Simulation summary

[DFT (r2SCAN)] Na3Fe2O5 (sodium iron oxide) [P1]: calculated E_gap = 0.57 eV
[DFT-PBE] MnP-type VAs: calculated E_gap = 0.00 eV; vs experimental value: band gap = 0 eV (metallic, no gap)
[DFT (r2SCAN)] Fe3InN (iron indium nitride) [Pm-3m]: calculated E_gap = 0.00 eV
[hybrid DFT (HSE06)] TmLuS3 (thulium lutetium sulfide) [R3] (remark: 4f levels left out): calculated E_gap = 3.09 eV
[DD-r2SCANH with spin-orbit coupling] Cs2InGaBr6 (cesium indium gallium bromide) [Fm-3m]: calculated E_gap = 1.93 eV
[hybrid DFT (HSE06)] TlF (thallium fluoride) [Fm-3m]: calculated E_gap = 2.98 eV
[DFT (r2SCAN)] Li2Ni3Co2O8 [P-1]: calculated E_gap = 0.00 eV
[hybrid DFT (HSE06)] NbSiSe2Br6 [P1]: calculated E_gap = 1.89 eV
[r2SCANh] YSeF [Cmcm]: calculated E_gap = 3.43 eV
[DFT (r2SCAN)] CaMnO2 (calcium manganese oxide) [R-3m]: calculated E_gap = 2.48 eV
[DFT (r2SCAN)] Cd2SnBi3 intermetallic [Imm2]: calculated E_gap = 0.00 eV
[DD-r2SCANH with spin-orbit coupling] orthorhombic LaInO3 [Pnma]: calculated E_gap = 5.24 eV